HSE06 gives Cd$_2$Ca$_3$ (space group Immm) (remark: without LO-TO splitting) a highest-frequency Γ mode without LO–TO splitting of 177 1/cm. PET-OMat-S (machine-learned potential) predicts that barium cyanamide (BaCN$_2$) (space group R$\bar{3}$m) ((0001) plane strained biaxially by +0.5%) has a volume per atom of 21.2 Å^3/atom. GGA-PBEsol gives HfAg$_2$LiNaS$_4$ (space group P$\bar{4}$2m) (biaxially strained by +2% in the (001) plane, cell otherwise fixed) a low-frequency dielectric constant of 7.0. HISS gives infinite-layer CuSrO$_2$ (uniaxially strained by +1.2% along [110]) a calculated band gap of 0.00 eV. As measured, unstrained CuSrO2 (Cmcm) has a band gap of 1.42 eV (single crystal, 300 K, polarized absorption). GGA-PBEsol gives InZnZr$_2$ (space group I4/mmm) an enthalpy of formation of -0.32 eV per atom. optB88-vdW predicts that Nb$_2$CaBaB$_8$ (space group Immm) (remark: doubtful: it includes the strain energy of another functional's geometry) has an enthalpy of formation of -0.46 eV per atom. r2SCAN+rVV10 gives CsBeAs (space group C2/m) a calculated E$_g$^dir of 2.078 eV. r²SCAN gives ZnMgSe$_2$ (space group R$\bar{3}$m) ((0001) plane strained biaxially by -2%) a volume per atom of 19.1 Å^3/atom. GLLB-SC predicts that BeBaAsH (space group P3m1) has a CBM effective mass of 0.75 mₑ. HSE06 gives Zn$_3$PdPt$_2$Zr$_3$ (space group P$\bar{6}$2m) (remark: doubtful: it includes the strain energy of another functional's geometry) an enthalpy of formation of -0.87 eV per atom. PBEsol+D3 gives BiMgRb (space group P4/nmm) an enthalpy of formation of -0.52 eV per atom. GGA-PBEsol predicts that CsAgAsCl6 (space group C2) (remark: doubtful: the average over energy may be far from the value at the Fermi level itself, and can even change the other way) has an electronic DOS in a window of about ±0.2 eV centered on the Fermi energy of 0.573 states/eV per atom.